crystal; symmetry; case; theory; remark; result; experiment
LaZnSi; P4/nmm, no. 129; constrained to the LaZnAl lattice; HSE06; -; electronic density of states near the Fermi level (within about 0.2 eV) 0.690 states/eV per atom; -
Ti7In; Fm-3m, no. 225; -; PBEsol; doubtful: the average over energy may be far from the value at the Fermi level itself, and can even change the other way; electronic density of states near the Fermi level (within about 0.2 eV) 1.447 states/eV per atom; -
HfMoS3Te; P3m1, no. 156; (0001) biaxial strain, ε = +1.6%; rVV10; without LO-TO splitting; highest Γ-point phonon frequency 363 1/cm; -
PbBi2S4; R-3m; -; rVV10; -; volume per atom 27.0 A^3/atom; PbBi2S4 (Pnma): volume 24.86 Å³/atom (diffraction)
CaVZnF6; P312, no. 149; (0001) biaxial strain, ε = +1.2%; CAM-B3LYP; -; total magnetic moment per atom 0.33 μB/atom; -
MgTiO3 (magnesium titanium trioxide); Cmc21, no. 36; -; vdW-DF2; -; formation energy per atom -3.27 eV/atom; MgTiO3 (R-3): formation enthalpy -1576.2 kJ/mol, or -3.2672 eV/atom
Ba3GeO5; P-43m, no. 215; -; rigid-ion Morse (force field); -; bulk modulus 57 GPa; -
PdCuAl2; Fm-3m, no. 225; -; r²SCAN; -; "electronic density of states near the Fermi level (within about 0.2 eV) 0.195 states/eV per atom; average Fermi velocity 12.46 10⁵ m/s; G_Hill 53.42 GPa; Young's modulus (Voigt–Reuss–Hill average) 143.8 GPa; c11 182.0 GPa; c12 142.5 GPa"; -